Task: estimate the MS1 result for PbSiAs2 [I-42d].
Answer: cell volume per atom 25 Å³ per atom

Task: estimate the DFT (PBEsol) result for MgMnF6 [R-3] (external pressure of 10 GPa).
Answer: cell volume per atom 10 Å³ per atom

Q: What does r2SCAN-L give for TiPt3Zn2 [P4/mmm]?
A: The cell volume per atom is 15 Å³ per atom.

Task: estimate the r2SCAN meta-GGA result for Ga3Al2As5 [I-4m2].
Answer: cell volume per atom 23 Å³ per atom

Task: estimate the PET-OMat-S (machine-learned potential) result for monoclinic Ga2S3 [Cc] (+3.6% biaxial strain in the (001) plane).
Answer: cell volume per atom 24 Å³ per atom
In the lab, unstrained Ga2S3 (Cc) shows a volume of 21.34 Å³/atom (294 K, diffraction).

Q: What does SevenNet-l3i5 (machine-learned potential) give for K2Ti4O9 (potassium tetratitanate) [C2/m] (external pressure of 8 GPa)?
A: The cell volume per atom is 12 Å³ per atom.

Task: estimate the PET-OMat-S (machine-learned potential) result for Rb2Si2Se5 [C2/c].
Answer: cell volume per atom 36 Å³ per atom

Task: estimate the DFT (PBEsol) result for Pb2Hg3SeTe4 [Immm].
Answer: cell volume per atom 29 Å³ per atom

Q: What does PET-OMat-S (machine-learned potential) give for Pt2Cu3Ga2 [R3m] (under uniaxial strain of +1.5% in the [0001] direction)?
A: The cell volume per atom is 14 Å³ per atom.

Task: estimate the DFT (PBEsol) result for Sc4As3 [R-3m] (external pressure of 4 GPa).
Answer: cell volume per atom 20 Å³ per atom

Task: estimate the r2SCAN meta-GGA result for Nb2Pd7 [C2/m].
Answer: cell volume per atom 16 Å³ per atom

Q: What does MACE-MPA-0 (machine-learned potential) give for Si3CGe2 [P-4m2] (remark: doubtful: it relaxed to a cell whose proportions differ from the given one's by over 8%)?
A: The cell volume per atom is 17 Å³ per atom.